Calculated properties

TASK gives InAl3As4 in I212121 a calculated largest eigenvalue gap in the neighborhood of the Fermi level of 2.437 eV and a calculated energy separation between the highest filled and lowest empty states of 2.437 eV.
HSEsol gives a substitutional iodine impurity at the bromine site in a sheet of YFBr2 (1 out of 18) a calculated largest eigenvalue gap in the neighborhood of the Fermi level of 4.480 eV and a calculated energy separation between the highest filled and lowest empty states of 4.480 eV.
HSE06 predicts that a substitutional palladium impurity at the silicon site (site 2 of 3) in breyite (calcium metasilicate) (1 out of 6) has a calculated largest eigenvalue gap in the neighborhood of the Fermi level of 2.589 eV and a calculated energy separation between the highest filled and lowest empty states of 2.589 eV.
CAM-B3LYP+SOC predicts that InGa5AlSb7 in Cm (two widely spaced dopants) has a calculated largest eigenvalue gap in the neighborhood of the Fermi level of 2.684 eV and a calculated energy separation between the highest filled and lowest empty states of 2.684 eV.
WC predicts that neutral lithium in an interstitial position in ZrSiC2 in P3m1 (cell size N_atoms = 36) has a calculated largest eigenvalue gap in the neighborhood of the Fermi level of 0.834 eV and a calculated energy separation between the highest filled and lowest empty states of 0.000 eV.
DSH predicts that a substitutional bismuth impurity at the lead site in cesium lead tribromide in R-3c (1 out of 6) has a calculated largest eigenvalue gap in the neighborhood of the Fermi level of 2.261 eV and a calculated energy separation between the highest filled and lowest empty states of 0.000 eV.
DD-r2SCANH+SOC predicts that a substitutional gallium impurity at the indium site (site 3 of 4) in In4Al4P7As in Pm (1 out of 8) has a calculated largest eigenvalue gap in the neighborhood of the Fermi level of 2.131 eV and a calculated energy separation between the highest filled and lowest empty states of 2.131 eV.
HSE06 gives BeGeAs2 in I-42d a calculated largest eigenvalue gap in the neighborhood of the Fermi level of 1.329 eV and a calculated energy separation between the highest filled and lowest empty states of 1.329 eV.
HSE06 gives a substitutional chromium impurity at the nickel site (site 2 of 2) in α-nickel molybdate in C2/m (1 out of 4) a calculated largest eigenvalue gap in the neighborhood of the Fermi level of 2.947 eV, a calculated energy separation between the highest filled and lowest empty states of 0.000 eV, a total magnetic moment per cell of 8 μB and a largest on-site spin moment of 2.753 μB. Measurements on undoped NiMoO4 (monoclinic alpha-NiMoO4, C2/m) find a band gap of 2.35 eV (powder, UV-Vis absorption).
HSE06+D3(BJ) predicts that neutral copper in an interstitial position in HgNO3I in Pnma (cell size N_atoms = 48) has a calculated largest eigenvalue gap in the neighborhood of the Fermi level of 1.385 eV, a calculated energy separation between the highest filled and lowest empty states of 1.011 eV, a total magnetic moment per cell of 1 μB and a largest on-site spin moment of 0.198 μB.
HSE06 predicts that a neutral germanium vacancy (site 1 of 2) in ordered Sn0.25Ge0.75O2 in P2/m (cell size N_atoms = 48) has a calculated largest eigenvalue gap in the neighborhood of the Fermi level of 1.159 eV, a calculated energy separation between the highest filled and lowest empty states of 0.383 eV, a total magnetic moment per cell of 4 μB and a largest on-site spin moment of 0.812 μB.
evGW0@r2SCAN gives a neutral gallium-on-lithium antisite (site 2 of 2) in Li3AlGa2O6 in C2/m (cell size N_atoms = 36) a calculated largest eigenvalue gap in the neighborhood of the Fermi level of 3.821 eV and a calculated energy separation between the highest filled and lowest empty states of 3.635 eV.